compound, space group, case, method, remark, result, experimental value
Ga1 N2 Sc1, "R-3m, no. 166", "(0001) biaxial strain, ε = +1%", DFT-PBE, -, unit-cell edge length a 3.173 angstrom; c lattice constant 14.88 angstrom; ρ 5.476 g/cm^3; mean nearest-neighbor separation 2.201 angstrom; shortest center-to-vertex distance in the Sc coordination polyhedron 2.236 angstrom; distance from scandium to the furthest atom in its first coordination sphere 2.236 angstrom, -
Mo3 N4 Ta3, "P4mm, no. 99", [110] axis strained uniaxially by +0.5%, SevenNet-0 (machine-learned potential), -, strain energy 0.327 meV/atom; uniaxial stress σ (positive in tension) 1.765 GPa, -
Cd8SSe4Te3, P3m1, +1% biaxial strain in the (0001) plane, DFT-HSE06, -, calculated minimum direct band gap 0.884 eV, -
AgZn3, P-6m2, -, DFT-r2SCAN, doubtful, electronic DOS in a window of about ±0.2 eV centered on the Fermi energy 0.198 states/eV per atom; average band velocity magnitude at EF 12.45 10⁵ m/s, -
C2 Ta1 W1, "R-3m, no. 166", [1-100] axis strained uniaxially by +0.8%, DFT-PBEsol, -, unit-cell edge length a 3.128 angstrom; c lattice constant 15.15 angstrom; ρ 15.17 g/cm^3; mean nearest-neighbor separation 2.192 angstrom; shortest center-to-vertex distance in the W coordination polyhedron 2.187 angstrom; distance from tungsten to the furthest atom in its first coordination sphere 2.193 angstrom, -
Hf1 Se4 Ta1, -, "2D slab, biaxially strained in plane by +2%", DFT-PBE, -, calculated bandgap 0.00 eV, -
Ba1 H2 S2 Ti1, "Pmm2, no. 25", -, GLLB-SC, -, hole effective mass (harmonic mean over directions) 0.376 m_e, -
Ge1 N8 Si5, "Cc, no. 9", "uniaxially strained by -2.4% along [100], zero transverse strain", GFN1-xTB (tight binding), -, strain energy 5.972 meV/atom; uniaxial stress σ (positive in tension) -6.913 GPa, -
HfZrN2, P-6m2, "+2.25% biaxial strain in the (10-10) plane, other dimensions held", DFT-r2SCAN, -, electronic DOS in a window of about ±0.2 eV centered on the Fermi energy 0.270 states/eV per atom, -
Mn2 Se1 Te1, "C222, no. 21", [001] axis strained uniaxially by -1%, MACE-MPA-0+D3(BJ) (machine-learned potential), doubtful, strain energy 0.237 meV/atom; uniaxial stress σ (positive in tension) -0.272 GPa, -
As4 O1 Y4 Zn1, "P-43m, no. 215", -, SevenNet-0 (machine-learned potential), -, wavenumber of the lowest-lying optical phonon at the Brillouin zone centre (negative if imaginary) 59.72 cm-1, -
Ni2 Pd1 Ru1 Si4, "Pm, no. 6", [010] axis strained uniaxially by +2.25%, DFT-PBE, -, electronic DOS in a window of about ±0.2 eV centered on the Fermi energy 0.290 states/eV per atom, -
Hf1 N6 Zr5, "P-6m2, no. 187", "(11-20) biaxial strain, ε = +1.2%", DFT-PBE, -, electronic DOS in a window of about ±0.4 eV centered on the Fermi energy 0.289 states/eV per atom; strain energy 5.518 meV/atom; direction-averaged in-plane stress σip (positive for tension) 6.279 GPa, -
Mo1 Nb1 S6 V2, "R3, no. 146", "(0001) biaxial strain, ε = +1%", BLYP, doubtful: it relaxed to a cell whose proportions differ from the given one's by over 8%, electronic DOS in a window of about ±0.2 eV centered on the Fermi energy 0.645 states/eV per atom; spin polarization near EF 46.12 %; largest atomic spin magnetic moment 1.938 μB; strain energy 0.341 meV/atom; direction-averaged in-plane stress σip (positive for tension) 0.679 GPa, -
Ac2ZnSn, Fm-3m, -, DFT (LDA), -, E_f -0.44 eV atom⁻¹, -
In2 Sb1 Sc1 Se2 Te4, -, 2D slab, GLLB-SC, -, calculated minimum direct band gap 0.874 eV, -
TaNbAsP, Imm2, +2.4% biaxial strain in the (001) plane, PET-OMAD-S (machine-learned potential), -, average volume per atom 16.7 Å³/atom, -
Bi1 Fe2 O6 Ti1, "R3, no. 146", at 9 GPa, SCAN, -, magnetization M 0.02 Bohr magnetons per atom, -
Ca1 Cl1 F1, "P4/nmm, no. 129", "(001) biaxial strain, ε = +1.5%", optB88-vdW, doubtful, hole effective mass (harmonic mean over directions) 1.605 m_e, -
Mo4S4Se3Te, P3m1, -, PET-OMAD-S+D3(BJ) (machine-learned potential), without LO-TO splitting, top zone-centre optical mode 436 cm-1, -
C6 Ge1 Si5, "P3m1, no. 156", -, SevenNet-l3i5+D3(BJ) (machine-learned potential), -, average volume per atom 10.6 Å³/atom, -
S2 V1, "P4_2/mnm, no. 136", -, DFT (LDA), doubtful: it includes the strain energy of another functional's geometry, E_f -0.95 eV atom⁻¹, -
Co3 Pt1 Si4, "R3, no. 146", -, PET-OMat-S (machine-learned potential), without LO-TO splitting, top zone-centre optical mode 393 cm-1, -
greenockite (CdS), -, -, DFT-PBE, -, Hill shear modulus 17.27 GPa; VRH Young's modulus 46.76 GPa; single-crystal elastic constant C11 77.89 GPa; single-crystal elastic constant C12 44.45 GPa; single-crystal elastic constant C13 37.28 GPa, "shear modulus = 15 GPa (hexagonal, 293 K, polycrystal average from single-crystal data), Young's modulus = 45 GPa, C11 = 86.5 GPa, C12 = 52.1 GPa (hexagonal (6mm), single crystal), C13 = 47.9 GPa (hexagonal, single crystal, 293 K, ultrasonic)"
Al1 In1 N3 Sc1, "Imm2, no. 44", "uniaxially strained by -1.5% along [001], zero transverse strain", DFT-PBE, -, strain energy 3.151 meV/atom; uniaxial stress σ (positive in tension) -6.171 GPa, -
Co3 Fe4 Mn1, "Im-3m, no. 229", -, PET-OMat-S (machine-learned potential), -, Hill shear modulus 89.13 GPa; VRH Young's modulus 232.1 GPa; single-crystal elastic constant C11 272.4 GPa; single-crystal elastic constant C12 156.8 GPa; single-crystal elastic constant C44 119.2 GPa, -
hexagonal Ni2In, -, at 6 GPa, vdW-DF-cx, "doubtful: the average over energy may be far from the value at the Fermi level itself, and can even change the other way", electronic DOS in a window of about ±0.2 eV centered on the Fermi energy 0.664 states/eV per atom, -
Al2PSb, P3m1, -, DFT-PBEsol, without LO-TO splitting, top zone-centre optical mode 411 cm-1, -
ZrSnSe4, Imma, +2% biaxial strain in the (100) plane, DFT-PBE, -, average volume per atom 28.5 Å³/atom, -
IrRhCo2, Cm, -, WC, -, electronic DOS in a window of about ±0.2 eV centered on the Fermi energy 1.436 states/eV per atom; average band velocity magnitude at EF 3.081 10⁵ m/s; spin polarization near EF -4.13 %; largest atomic spin magnetic moment 1.171 μB, -
Al1 As1 Ga4 P1 Sb3, "Cm, no. 8", [001] axis strained uniaxially by -3%, DFT-PBE, -, distance from arsenic to the furthest atom in its first coordination sphere 2.516 angstrom; average transverse strain 0.613 %, -
Cl2 Co1, -, "2D slab, +0.75% uniaxial strain along the shortest lattice vector", HSE03, -, largest atomic spin magnetic moment 2.651 μB, -